- Cl1 H1 Li2 O1 [Pnma], (001)-plane biaxial strain: +2.4%: PBEsol V/N 15 Å³/atom
- O5 Ta2 [Cm], +4.5% [001] uniaxial strain: GLLB-SC theoretical lowest direct bandgap 5.401 eV; vs experimental value: unstrained O5 Ta2 (Amm2): band gap = 4.0 eV (powder, diffuse reflectance)
- O4 Pb1 Zn2 [Fd-3m]: SevenNet-0+D3(BJ) (machine-learned potential) enthalpy of formation -1.2 eV atom⁻¹
- In1 N2 Sc1 [P3m1], 6 GPa: PBE V/N 15 Å³/atom
- simple cubic Bi: PW91 density of states within about 0.2 eV of the Fermi energy 0.563 states/eV per atom, mean magnitude of the group velocity on the Fermi surface 16.56 10⁵ m/s
- α-Si3N4 [P31c], -2.4% [0001] uniaxial strain: PBE (remark: doubtful) hole effective mass (harmonic mean over directions) 1.281 mₑ, total energy per atom referenced to zero strain 7.693 meV per atom
- hexagonal LiIO3: HSE06@PBE theoretical lowest direct bandgap 5.115 eV
- Cr1 Mn3 O16 P4 [Pm]: PBE+U magnetic moment per atom 0.6 Bohr magnetons per atom
- HgGe4S5 [I4/mmm]: PET-OMat-S (machine-learned potential) (remark: without LO-TO splitting) highest-frequency Γ mode without LO–TO splitting 261 cm-1
- Br2 Cu1 Li1 [P-4m2], (001)-plane biaxial strain: +1.5%: PBE+D3(BJ) (remark: without LO-TO splitting) highest-frequency Γ mode without LO–TO splitting 334 cm-1
- Cd2SeTe [P3m1], +0.8% biaxial strain in the (0001) plane: HSE06 theoretical lowest direct bandgap 1.162 eV
- As1 H1 Sr2 [P4/mmm], (001)-plane biaxial strain: -1%: LDA theoretical E_gap 0.0 eV
- 2H-WSe2, 2 GPa: PBE+D3(BJ) (remark: without LO-TO splitting) highest-frequency Γ mode without LO–TO splitting 310 cm-1; vs experimental value: WSe2 (P63/mmc) at ambient pressure: highest zone-centre phonon = 310 cm⁻¹ (resonant Raman scattering)
- Ge1 Si1 Sn2 [Pmm2], (100)-plane biaxial strain: -0.75%: PBEsol V/N 27 Å³/atom
- Mo2 S1 Se3, isolated sheet: LAK (remark: doubtful) E_vac − E_CBM 3.7 eV
- fcc Cu, 3 GPa: EAM (force field) V/N 12 Å³/atom; vs experimental value: Cu (Fm-3m) at ambient pressure: volume = 11.50 Å³/atom (diffraction)
- Mg2 O6 Si1 Ti1 [R3], (10-10)-plane biaxial strain: -0.8%: mBJ (remark: doubtful) effective mass of electrons 3.76 mₑ
- HfNb3N4 [C2/m]: revPBE density of states within about 0.4 eV of the Fermi energy 0.307 states/eV per atom
- Mg3 O8 Si2 Zn1 [R-3m]: rigid-ion Morse (force field) bulk modulus B0 186 GPa
- C4 Hf2 Nb1 Ta1 [C2/m], (001)-plane biaxial strain: -1.5%: r2SCAN density of states within about 0.2 eV of the Fermi energy 0.271 states/eV per atom, total energy per atom referenced to zero strain 11.45 meV per atom, mean in-plane normal stress in the tension-positive convention -10.63 GPa
- Al5 Cu1 Ni1 Pt2 [P3m1], 3 GPa: PBE V/N 16 Å³/atom
- HfTiN [Cmmm]: LDA density of states within about 0.2 eV of the Fermi energy 0.469 states/eV per atom
- Al3 In3 N5 P1 [P3m1], (0001)-plane biaxial strain: +1.6%: PBEsol density of states within about 0.4 eV of the Fermi energy 0.125 states/eV per atom, mean in-plane normal stress in the tension-positive convention 1.768 GPa
- calcite-type ScBO3 [R-3c], [0001]–[1-100] shear strain: +1.2%: vdW-DF-cx theoretical lowest direct bandgap 4.321 eV
- Al1 As2 In5 P4 [P3m1], (0001)-plane biaxial strain: -3%: r2SCAN total energy per atom referenced to zero strain 22.29 meV per atom, mean in-plane normal stress in the tension-positive convention -4.819 GPa
- NiAs-type TiS: PBEsol density of states within about 0.2 eV of the Fermi energy 0.606 states/eV per atom, mean magnitude of the group velocity on the Fermi surface 2.705 10⁵ m/s
- Al4 As3 Sb1 [Pmm2], (100)-plane biaxial strain: -2.4%: PET-MAD-S 1.6 (machine-learned potential) V/N 24 Å³/atom
- N6 Nb5 Ta1 [P-62m], (0001)-plane biaxial strain: +0.8%: CHGNet 0.3.0 (machine-learned potential) V/N 11 Å³/atom
- S [P3221], -3% uniaxial strain along [1-100]: PBE+D3(BJ) (remark: without LO-TO splitting) highest-frequency Γ mode without LO–TO splitting 458 cm-1; vs experimental value: unstrained S (orthorhombic (rhombic), Fddd): highest zone-centre phonon = 473 cm⁻¹ (polycrystal, 300 K, Raman-active Ag internal mode, Raman scattering)
- cristobalite-type BPO4 [I-4], +1.6% biaxial strain in the (001) plane: PBEsol V/N 11 Å³/atom; vs experimental value: unstrained BPO4 (I-4): volume = 10.38 Å³/atom (diffraction)
- demicheleite-(Cl) (BiSCl), -4.5% [010] uniaxial strain, lateral dimensions fixed: CHGNet 0.3.0+D3(BJ) (machine-learned potential) (remark: doubtful: it relaxed to a cell whose proportions differ from the given one's by over 8%) total energy per atom referenced to zero strain 8.925 meV per atom, uniaxial tensile stress (negative in compression) -2.868 GPa
- Fe1 Ni4 Pd2 Pt1 [Pmm2]: PET-OMat-S (machine-learned potential) bulk modulus B0 186 GPa